compound  symmetry  case  functional  remark  result  lab value
hexagonal ordered Mo0.5W0.5S2  No. 187  -1% biaxial strain in the (0001) plane  GFN1-xTB (tight binding)  doubtful: it relaxed to a cell whose proportions differ from the given one's by over 8%  lowest optical phonon frequency at Γ (imaginary shown as negative) 23.97 1/cm  -
Mn3Fe3Pb2  P-6m2  -  PET-OMat-S (machine-learned potential)  -  B0 59 GPa  -
rhombohedral perovskite KNbO3  -  -2.4% uniaxial strain along [11-20]  PET-OMAD-S (machine-learned potential)  without LO-TO splitting  highest Γ-point phonon frequency 593 1/cm  unstrained KNbO3 (R3m): highest zone-centre phonon 600 cm⁻¹ (A1(TO) frequency)
gray Se  -  +2% uniaxial strain along [11-20]  DFT (LDA)  doubtful: it relaxed to a cell whose proportions differ from the given one's by over 8%  calculated VBM–CBM gap 0.29 eV  unstrained Se (gray, helical chains, P3121): band gap 1.84 eV